Calculated properties

When antiperovskite SnCa3O is calculated with r2SCAN, the E_f is -1.82 eV atom⁻¹. We ran PBEsol on Sn5CdTe3Se3 [P1] and found that its E_f is -0.34 eV atom⁻¹. We ran LAK on Rb2PdBr3I [Amm2] and found that its E_f is -1.48 eV atom⁻¹. We ran SevenNet-l3i5 (machine-learned potential) on rhombohedral Ni3Rh2 [R-3m] and found that its E_f is 0.05 eV atom⁻¹. We ran LDA on YB2C [Pbam] (remark: doubtful: it includes the strain energy of another functional's geometry) and found that its E_f is -0.61 eV atom⁻¹. We ran LDA on monoclinic Ga2Ba3Si4 [C2/m] (remark: doubtful: it includes the strain energy of another functional's geometry) and found that its E_f is -0.47 eV atom⁻¹. We ran r2SCAN on monoclinic Sc5S2 [C2/c] and found that its E_f is -1.16 eV atom⁻¹. We ran PBEsol on orthorhombic NiCu3Au5 [Fmm2] and found that its E_f is -0.01 eV atom⁻¹. When Hf2IrSi2 [P4/mbm] is calculated with r2SCAN, the E_f is -1.04 eV atom⁻¹. When tetragonal molybdenum monoboride [I41/amd] is calculated with r2SCAN, the E_f is -0.53 eV atom⁻¹. Measurements on it find a formation enthalpy of -104 kJ/mol (at 298 K). When rhombohedral Sn2Cs2O3 [R-3m] is calculated with SevenNet-0 (machine-learned potential), the E_f is -1.45 eV atom⁻¹. When tetragonal Mn5MoV4 [P4/mmm] is calculated with LDA (remark: doubtful: it includes the strain energy of another functional's geometry), the E_f is -0.22 eV atom⁻¹.